First-principles data

1. CuMn [P4/mmm]: r2SCAN meta-GGA atomic volume 13.3 Å³ per atom
2. Cu2SrGeSe4 [Ama2]: r2SCANh atomic volume 23.9 Å³ per atom
3. MnSrCl4 [P2/c]: r2SCAN+U+rVV10 atomic volume 25.1 Å³ per atom
4. WCoPb2O6 [C2/m]: r2SCAN+U atomic volume 12.8 Å³ per atom
5. Ti3HfN2 [Amm2]: r2SCAN meta-GGA atomic volume 13.1 Å³ per atom
6. B4C [Cm]: r2SCAN meta-GGA atomic volume 7.2 Å³ per atom
7. TiPr3Sb5 [P63/mcm]: r2SCAN meta-GGA atomic volume 27.4 Å³ per atom [lab value: volume = 26.33 Å³/atom (295 K, diffraction)]
8. Al2CoFe4 [R-3m]: r2SCAN meta-GGA atomic volume 12.0 Å³ per atom
9. Hf3ScSi4 [Pm]: r2SCAN meta-GGA atomic volume 17.1 Å³ per atom
10. Sc2SBr2 [P3m1]: rev-vdW-DF2 atomic volume 23.5 Å³ per atom
11. Ni2SrGe [P63/mmc]: r2SCAN+rVV10 atomic volume 18.8 Å³ per atom
12. IrVHf [Imma]: r2SCAN meta-GGA atomic volume 16.1 Å³ per atom
13. Zn2Pt3O8 [C2/m]: r2SCAN+U atomic volume 11.6 Å³ per atom
14. NbSr3NaO6 [R-3c]: r2SCAN+rVV10 atomic volume 14.4 Å³ per atom
15. Zn2IrEu [Cmcm]: r2SCAN meta-GGA atomic volume 19.5 Å³ per atom
16. Ta3KS6 [P-62m]: r2SCAN meta-GGA atomic volume 23.9 Å³ per atom